Simulation summary

Bi₂O₆TlY (space group R3) by hybrid DFT (HSE06) => calculated band gap 3.63 eV
Sc3Ta3Ru10B4 (space group Amm2) by DFT (r2SCAN) => calculated band gap 0.00 eV
Ni₂PtV (space group I4̄m2) by DFT (r2SCAN) => calculated band gap 0.00 eV
CdF₆Se (space group R3̄) by hybrid DFT (HSE06) => calculated band gap 4.82 eV
AlBi₂Cs₂Li (space group Ibam) by hybrid DFT (HSE06) => calculated band gap 1.30 eV
Br₆CsMnPm (space group P312) by hybrid DFT (HSE06) (remark: 4f levels left out) => calculated band gap 4.66 eV
BaCdSn2F8 (space group P2/m) by hybrid DFT (HSE06) => calculated band gap 3.85 eV
Br₆Rb₂Ru (space group Fm3̄m) by hybrid DFT (HSE06) => calculated band gap 1.51 eV
cubic GeTe (space group Fm-3m) by hybrid DFT (HSE06) => calculated band gap 0.42 eV [measured: GeTe (distorted rock salt, R3m): band gap 0.6 eV]
C₈H₁₆Au₂N₈Ni (space group C2/m) by r2SCAN+rVV10 => calculated band gap 1.50 eV
Cl₅HRb₆ (space group C2/m) by hybrid DFT (HSE06) => calculated band gap 4.74 eV
Br₇IMn₃ (space group Cm) by r2SCAN+U+rVV10 => calculated band gap 0.00 eV